AsI3 (#173) | LDA | volume 34.8 Å³/atom; vs expt.: AsI3 (R-3): volume 40.19 Å³/atom (diffraction)
α-quartz O2Si, +2.4% (0001) biaxial strain | HSE06@PBE | computed smallest direct gap 7.857 eV; vs expt.: unstrained O2Si (P42/mnm): optical gap 8.75 eV (single crystal, 290 K, optical absorption threshold)
Ge3LaRh (#107), (110) in-plane biaxial strain of +3%, no out-of-plane cell relaxation | MACE-MPA-0 (machine-learned potential) | energy relative to the unstrained cell 24.37 meV/atom | mean in-plane stress, positive in tension 5.957 GPa
GeNi2Si (#26), with the lattice vectors of Pt2GeSi | WC | density of states within about 0.2 eV of the Fermi level 0.410 states/eV per atom
tetragonal RuTa, +3.6% [100] uniaxial strain | MS2 | density of states within about 0.2 eV of the Fermi level 1.060 states/eV per atom | mean Fermi velocity 4.445 10⁵ m/s
MgCu2-type BaPt2 | PBEsol | Poisson's ratio (Hill average) 0.325 | longitudinal speed of sound in a polycrystal 3.659 km/s | transverse speed of sound in a polycrystal 1.861 km/s | elastic Debye temperature 227.0 K
AlAsIn4Sb4 (#44) | PET-OMat-S (machine-learned potential) | shear modulus (Hill average) 20.78 GPa | Young's modulus (Hill average) 53.32 GPa | Poisson's ratio (Hill average) 0.283 | Vickers hardness (empirical estimate) 3.138 GPa | longitudinal speed of sound in a polycrystal 3.648 km/s | transverse speed of sound in a polycrystal 2.008 km/s
GaNO4 (#82) | SevenNet-l3i5+D3(BJ) (machine-learned potential) (remark: without LO-TO splitting) | top optical phonon 875 cm-1